DFT results

Crystal & Space group & Functional & Mean atomic volume [Å3/atom] & measured \\
\hline
tetragonal silver aluminium telluride & I4̄2d, #122 & PET-MAD-S 1.6+D3(BJ) (machine-learned potential) & 30.1 & volume 29.31 Å³/atom (diffraction) \\
tetragonal MgGe₂S₂Se & I4/mmm, #139 & r2SCAN & 19.9 & - \\
rhombohedral Pt₃Te₄Se₂ & R3, #146 & HSE06+D3(BJ) & 21.7 & - \\
monoclinic CuGaI₄ & C2, #5 & PET-MAD-S 1.6 (machine-learned potential) & 37.0 & CuGaI4 (I-4): volume 35.91 Å³/atom (diffraction) \\
trigonal InGa₅Sb₆ & P3m1, #156 & PBEsol & 29.5 & - \\
tetragonal MgLuNS & P4/mmm, #123 & PBEsol & 15.3 & - \\
Mg2HgZnTe4 & Pmm2 & PBEsol & 32.2 & - \\
TaPdCu & P-6m2 & PBEsol & 14.4 & - \\